Nb2Sn3Ge in Fdd2, -1.2% uniaxial strain along [001]
functional: DFT (r2SCAN)
lattice parameter along the a axis: 5.683 Å
lattice parameter b: 18.52 Å
lattice constant c: 9.726 Å
density ρ: 7.976 g cm⁻³
average nearest-neighbor distance: 2.814 Å
shortest Ge–neighbor distance in the first coordination shell: 2.741 Å

Sc4IrNi2Zn in R-3m
functional: MACE-MPA-0 (machine-learned potential)
remark: without LO-TO splitting
highest-frequency Γ mode without LO–TO splitting: 224 1/cm

SnPd₂U₂ in P4/mbm, #127
functional: DFT-PBEsol
lattice parameter along the a axis: 7.421 Å
lattice constant c: 3.823 Å
density ρ: 12.74 g cm⁻³
average nearest-neighbor distance: 2.816 Å
experiment: a = 7.603 Å (X-ray diffraction)

Ag3Al5 in Cm, -1% biaxial strain in the (001) plane
functional: DFT-PBEsol
average volume per atom: 16.1 Å^3/atom